DFT results

## HfSn4S9Se (Cm), sheet, 1 layer
r2SCAN+D3(BJ) results
CBM effective mass: 0.83 mₑ

## tetragonal Sc4AsTe3 (#139), I_{Te} center (site 1 of 2), 1/12 substitution
LDA results
remark: doubtful: it includes the strain energy of another functional's geometry
substitutional energy: 0.7 eV

## Al4InP2Sb3 (Imm2)
LDA results
remark: doubtful: it includes the strain energy of another functional's geometry
excess enthalpy over a mechanical mixture of Imm2 In5P2Sb3 and Imm2 Al5P2Sb3: 11.62 meV/atom

## LiNbO3-type MgTiO3 (R3c)
PBEsol results
single-crystal elastic constant C13: 97.77 GPa
single-crystal elastic constant C33: 265.2 GPa
single-crystal elastic constant C44: 73.33 GPa
ν (Hill average): 0.289
longitudinal wave speed c_L in a polycrystal: 8.487 km/s
transverse sound velocity v_t of the polycrystalline aggregate: 4.626 km/s
measured: MgTiO3 (ilmenite structure, R-3): longitudinal speed of sound 8.38 km/s (polycrystal), transverse speed of sound 4.49 km/s (polycrystal)

## hexagonal SrPd2Al(10-10) surface (#194), 3.8 Å thick film
r²SCAN results
work function: 2.9 eV

## cubic Li2PtAl(110) surface (#216), 8.5 Å thick film
HSE12s results
calculated energy band gap: 0.0 eV

## Cd4ZnSeTe4 (I-4m2), (100) surface, 9.0 Å film
r²SCAN results
calculated energy band gap: 1.8 eV

## Zn3S2Se (P21), B substituting for Zn (site 2 of 3), 1 in 12
r²SCAN results
substitutional energy: 3.8 eV

## trigonal SrCaAg2As2 (#164)
r2SCAN+rVV10 results
formation energy per atom: -0.9 eV per atom

## tetragonal LiAgMoO4(100) surface (#82), 12.6 Å thick film
PBEsol results
valence band maximum below the vacuum level: 6.9 eV

## BaCoSi (P4/nmm), (100) surface, 3.9 Å film
GAM results
net spin moment: 0.1 μ_B/atom

## hexagonal Y3MnAl3Si2 (#189)
PBEsol results
remark: not the ground state
bulk modulus B: 98 GPa

## rhombohedral MoPd3 (#166)
PET-OMat-S (machine-learned potential) results
average volume per atom: 15 Å³ per atom

## cubic IrSbTe(001) surface (#198), 12.8 Å thick film
LDA results
valence band maximum below the vacuum level: 5.0 eV

## orthorhombic LiO(001) surface (#62), 15.4 Å thick film
HISS results
calculated energy band gap: 4.8 eV
measured: bulk LiO (P63/mmc): optical gap 3.0 eV (powder, 295 K, UV/Vis diffuse reflectance)

## TiTaNbMo6 (Fmm2), (110) surface, 8.6 Å film
r2SCAN+SOC results
remark: doubtful: it includes the strain energy of another functional's geometry
surface energy per unit area: 3.0 J m-2